Calculated properties

We ran DFT (PBE) on polarite (PdBi) and found that its lattice parameter a is 8.923 Å, its unit-cell edge length b is 7.321 Å, its unit-cell edge length c is 10.77 Å, its volumetric mass density is 11.91 g cm⁻³, its average nearest-neighbor distance is 2.899 Å and its shortest Pd nearest-neighbour distance is 2.888 Å. Experimentally, PdBi (Cmc21) has a = 8.707, b = 7.203, c = 10.662 Å (diffraction, on the paper's own axes). Experimentally, PdBi (sobolevskite, P63/mmc) has a density of 11.88 g/cm³ (X-ray density).

When ZnCdMg$_2$O$_4$ in P3m1, no. 156 is calculated with MACE-MPA-0 (machine-learned potential), the bulk modulus B$_0$ is 104 GPa.

When FeSbAs in Pmn2$_1$, no. 31 (biaxially strained by +1% in the (001) plane) is calculated with PET-OMAD-S (machine-learned potential) (remark: without LO-TO splitting), the ω$_{max}$(Γ) is 299 1/cm.

When TiZrSi$_4$ in Amm2, no. 38 (biaxially strained by +3% in the (001) plane) is calculated with DFT (PBEsol), the electronic density of states near the Fermi level (within about 0.2 eV) is 0.283 states/eV per atom, the energy relative to the unstrained structure is 25.45 meV/atom and the average in-plane normal stress (+ tensile, − compressive) is 8.561 GPa.